DFT results

Li16Nb2N8O [R-3], neutral F interstitial, 27-atom cell by LDA -> calculated largest energy gap near the Fermi level 3.309 eV, calculated energy separation between the highest filled and lowest empty states 0.000 eV
ZrSe [P63/mmc], Hf substituting for Zr, 1 in 18 by PBE -> N(E) within ~0.4 eV of EF 0.413 states/eV per atom
Cu2GaAl2 [P3m1] by PET-OMat-S (machine-learned potential) -> atomic volume 15.0 Å³/atom
AlGa2As3 [P3m1], (11-20) surface, 8.0 Å film by PBEsol -> calculated E_gap 0.97 eV
InSn [C2/m] by PBE -> E_f 0.04 eV per atom
BeZn3S4 [R3m], neutral Zn-on-Be antisite, 32-atom cell by PBE -> calculated largest energy gap near the Fermi level 2.554 eV, calculated energy separation between the highest filled and lowest empty states 2.554 eV
ordered In₀.₇₅Ga₀.₂₅Se₀.₇₅S₀.₂₅ [Pm], 2D slab, 1 layer by PBE0@PBE (remark: doubtful) -> E_vac − E_CBM 3.63 eV
ordered Mg₀.₅Zn₀.₅GeO₃ [R3], neutral Mg vacancy defect (VMg), 40-atom cell, from the pure elements by MACE-MPA-0 (machine-learned potential) -> defect formation energy 7.60 eV
Ga₂AlP₃ [I4̄m2], (100)-oriented surface, 5.8 Å film by PBEsol -> E_vac − E_CBM 5.16 eV
Sn₂GeCSi₈ [Cm] by PBEsol -> calculated E_gap 0.00 eV
Ir3Pt [P63/mmc], (0001) surface, 9.0 Å film by rVV10 (remark: doubtful) -> N(E) within ~0.2 eV of EF 1.650 states/eV per atom
ordered Si₀.₅Ge₀.₅ [P2₁/m], Bi substitutional on Ge (BiGe) (next to 3 Ge and 1 Si), under -1.2% of biaxial strain in the (001) plane ({110} on the underlying cubic axes), 1 in 16 by PBE -> lattice constant a 5.532 Å, unit-cell edge length b 3.925 Å, cell parameter along the c axis 8.116 Å, mean dopant–neighbour distance over the 4 closest atoms 2.698 Å, ΔV/V (per-atom volumes) 1.662 %
As₂Se₃ [C2/m], 2D slab, 2 layers by HSE06 (remark: doubtful: the step to a band edge, which was taken from another method's bands, may not hold here) -> calculated minimum vertical band gap 1.288 eV; vs experiment: bulk As2Se3 (phase not stated): smallest direct gap = 2.0 eV (single crystal, 300 K, optical absorption)
chalcopyrite AgAlTe₂, (110)-oriented surface, 13.2 Å film by HSE06@PBE -> calculated E_gap 2.11 eV; vs experiment: bulk AgAlTe2 (chalcopyrite, I-42d): band gap = 2.27 eV (300 K)
SnO₂ [P3₂21], (0001)-oriented surface, 10.4 Å film by LDA -> γ_surf 0.94 J/m^2
pyrite-type PtSb₂, neutral Sb-on-Pt antisite defect (SbPt), 48-atom cell, Sb-rich by PBE -> defect formation energy 1.16 eV
Sc₂Ga₂SiO₈ [C2/m] by SevenNet-0 (machine-learned potential) -> compression modulus 149 GPa
ε-FeSi, (001)-oriented surface, 6.6 Å film by PBEsol (remark: doubtful) -> γ_surf 2.58 J/m^2
Pd [Fm-3m] by PBE -> longitudinal wave velocity of the polycrystalline aggregate 4.416 km s⁻¹, polycrystalline shear wave velocity 1.911 km s⁻¹, ΘD (elastic) 258.9 K; vs experiment: longitudinal speed of sound = 4.68 km/s, transverse speed of sound = 2.005 km/s (cubic, 0 K), Debye temperature = 275 K (fcc, calorimetric, approximate)
MoReS₄ [Cc], 2D slab, 2 layers by r²SCAN+D3(BJ) -> N(E) within ~0.2 eV of EF 0.576 states/eV per atom
CsCl-type LuAu, Zr substitutional on Lu (ZrLu), 6.25% Zr by PBE -> N(E) within ~0.4 eV of EF 0.584 states/eV per atom
Ni₃Sn₂Bi₂ [C2/m], (001)-oriented surface, 15.7 Å film by PBEsol -> WF 4.18 eV
Cd₄Hg₂SeSTe₄ [C2] by PBEsol -> atomic volume 31.7 Å³/atom
M'-type YTaO₄ by PET-OMat-S (machine-learned potential) -> atomic volume 12.6 Å³/atom; vs experiment: volume = 12.22 Å³/atom (diffraction)